Calculated properties

1. titanium disulfide (P-3m1, No. 164): GGA-PBE (remark: doubtful) density of states within about 0.2 eV of the Fermi level 0.178 states/eV per atom
2. wurtzite boron phosphide (P63mc, No. 186), +1.5% [11-20] uniaxial strain: GFN1-xTB (tight binding) volume 12 Å³ per atom [measured: unstrained BP (F-43m): volume 11.77 Å³/atom (diffraction)]